When V3Zn2 (space group I4/mmm) (uniaxially strained by +0.5% along [110]) is calculated with DFT-r2SCAN, the density of states within about 0.2 eV of the Fermi level is 0.639 states/eV per atom, the energy relative to the unstrained cell is -0.004 meV/atom and the uniaxial stress, positive in tension is -0.169 GPa.
We ran DFT (LDA) on Cu3Al5 (space group Pmmm) and found that its calculated band gap is 0.00 eV.
When CsMnF6 (space group R-3m) is calculated with mTASK, the spin polarisation near the Fermi level is 100 % and the largest spin moment on one atom is 2.402 μB.
When SrCa2MoN4 (space group Pmn2_1) is calculated with PET-MAD-S 1.6 (machine-learned potential), the bulk modulus is 80 GPa.
We ran DFT-r2SCAN on Ir3Ag4Cu (space group P2/m) and found that its density of states within about 0.2 eV of the Fermi level is 0.973 states/eV per atom.
We ran DFT-HSE06 on Mg2Cd2S3Se (space group R3m) (in the unit cell of Mg2Zn2S3Se) and found that its calculated band gap is 3.08 eV.
We ran DFT-PBEsol on Ca4N2HCl (space group R-3m) (remark: doubtful) and found that its hole mass (harmonic mean over directions) is 2.702 m_e.
We ran DFT-PBEsol on Cs2RhF5 (space group P4/mmm) and found that its calculated band gap is 0.00 eV.
When Y2CuO4 (I4/mmm) is measured, a = 3.86, c = 11.72 Å (powder, X-ray diffraction). We ran DFT-PBEsol on Y2CuO4 (space group I4/mmm) and found that its density is 6.001 g/cm³, its mean distance to the nearest neighbour is 2.091 Å, its lattice constant a is 3.823 Å, its lattice constant c is 11.56 Å and its mean distance from the Y site to its 8 nearest neighbours is 2.409 Å.
When Mn3Pd5 (space group P2/m) is calculated with DFT-HSE06 (remark: doubtful: it includes the strain energy of another functional's geometry), the formation energy is -0.61 eV per atom.
We ran DFT-HSE06 on CrMoRu6 (space group P-6m2) (+2% uniaxial strain along [11-20]) (remark: doubtful: the cell isn't fully relaxed) and found that its density of states within about 0.2 eV of the Fermi level is 0.817 states/eV per atom, its energy relative to the unstrained cell is 5.574 meV/atom and its uniaxial stress, positive in tension is 7.434 GPa.
When CrZn3Se4 (space group P-43m) (ferromagnetic) is calculated with DFT-r2SCAN, the magnetic moment is 0.50 μB per atom.